Computed values

YNi2Ge2 (I4/mmm) by DFT (PBE) => average volume per atom 16.3 Å³/atom
rhombohedral TaCrC2 (tantalum chromium carbide) (R-3m, #166) by rSCAN => computed band gap Eg 0.00 eV
tetragonal K2NaCl3 (potassium sodium chloride) (I4/mmm, #139), biaxially strained by -3% in the (001) plane by PBE+D3(BJ) => average volume per atom 26.5 Å³/atom
alpha-cristobalite silicon(IV) oxide (P41212, #92), biaxially strained by -0.75% in the (001) plane by DFT (PBEsol) => lattice parameter a 5.008 Å, cell length c 7.017 Å, D_calc 2.267 g/cc, average nearest-neighbour interatomic distance 1.620 Å, smallest first-neighbour distance of silicon 1.620 Å, maximum first-shell Si–neighbour separation r_max 1.621 Å; vs measured: unstrained SiO2 (P41212): a = 4.978, c = 6.948 Å (single crystal, single-crystal X-ray diffraction); unstrained SiO2 (cristobalite, P41212): density = 2.26 g/cm³ (X-ray density, phase in fly ash sintered at 1200 C, X-ray diffraction)
rhombohedral SiC4 (R3m, #160) by DFT (LDA) => computed band gap Eg 0.78 eV
rhombohedral Bi3SbS3Te3 (R3m, #160), uniaxial strain ε = +1% along [1-100] by PBE+D3(BJ) => computed band gap Eg 0.46 eV
hexagonal LaFeGe (lanthanum iron germanide) (P-62m, #189), with the lattice vectors of ScFeGe by DFT (PBE) => magnetic moment 0.45 Bohr magnetons per atom
trigonal SnSi5C6 (P3m1, #156), biaxially strained by -2.4% in the (0001) plane by PBE+D3 => average volume per atom 10.8 Å³/atom
HfMoN2 (P-3m1), +2.25% uniaxial strain along [1-100] by PET-OMAD-S (machine-learned potential) => average volume per atom 10.8 Å³/atom
CsMo2Se6 (Fd-3m) by SevenNet-0 (machine-learned potential) => lowest zone-centre optic mode frequency (negative when imaginary) -46.28 1/cm
tetragonal CaSrTi2O6 (calcium strontium titanium oxide) (P4/mmm, #123), at a pressure of 1.5 GPa by DFT (r2SCAN) => CBM effective mass 0.59 m_0
NbMoN2 (P63/mmc), +2.4% uniaxial strain along [0001], other dimensions held by DFT (PBE) => average nearest-neighbour interatomic distance 2.200 Å, smallest first-neighbour distance of molybdenum 2.168 Å, maximum first-shell Mo–neighbour separation r_max 2.168 Å